First-principles data

r²SCAN run on cubic VFe2Ni intermetallic (F-43m) finished: heat of formation = 0.00 eV atom⁻¹
HSE06 run on orthorhombic PtSSi (Pca2_1) finished: calculated direct gap E_g^dir = 2.34 eV
HSE06 run on tetragonal BLiSe2 (I-42d) finished: calculated band gap = 2.81 eV
r²SCAN run on orthorhombic magnesium platinum oxide (Mg3Pt5O12) (Immm) finished: calculated band gap = 1.41 eV
r2SCAN+rVV10 run on trigonal H2Mg4O6Zn (P-3m1) finished: theoretical density = 3.78 g/cm³, E_compound − E_competing phases = 27 meV/atom, atomisation energy per atom = 4.72 eV atom⁻¹
r2SCAN+rVV10 run on cubic potassium mercury telluride (K2HgTe) (Fm-3m) finished: heat of formation = -0.90 eV atom⁻¹
PBE run on rhombohedral lead mercury fluoride (PbHgF6) (R-3) finished: heat of formation = -1.71 eV atom⁻¹
r2SCAN+U run on Cr2F5 (C2/m) finished: calculated direct gap E_g^dir = 2.78 eV
r2SCAN+rVV10 run on tetragonal calcium cobalt boride (CaCoB) (P4/nmm) finished: volume per atom = 16.9 Å^3/atom
r²SCAN run on Ag4P2O7 (Fmm2) finished: calculated band gap = 0.98 eV
r2SCAN+rVV10 run on orthorhombic Cs2HgPo4Sn (C222) finished: bulk modulus = 22 GPa
r2SCAN+rVV10 run on tetragonal ITe2Tl5 (I4/mcm) finished: net magnetic moment μ = 0.00 Bohr magnetons per atom
r²SCAN run on rhombohedral FGd3O4 (R-3m) finished: calculated direct gap E_g^dir = 4.70 eV
PBEsol run on orthorhombic bismuth oxide (Bi2O3) (Iba2), compare: structure finished: PBEsol equilibrium volume = 17.35 Å^3/atom, PBEsol formation energy = -1.221 eV atom⁻¹ [lab value: Bi2O3 (P-421c): volume = 16.88 Å³/atom (diffraction); Bi2O3 (P21/c): formation enthalpy = -137.1 kcal/mol (291 K)]
r2SCAN+U run on monoclinic manganese oxide (Mn3O5) (C2/c) finished: largest atomic magnetic moment = 3.34 Bohr magnetons, saturation magnetization = 1.57 T, magnitude of the spin polarization at the Fermi level = 100 %, lowest energy among non-FM spin configurations, referenced to FM = 10.3 meV per magnetic atom
r²SCAN run on KCuMnF6 (I-4m2) finished: spin polarisation of the current along its most favourable direction = 0.0 %, maximal altermagnetic spin-splitting energy = 0.00 eV, average altermagnetic spin splitting = 0.000 eV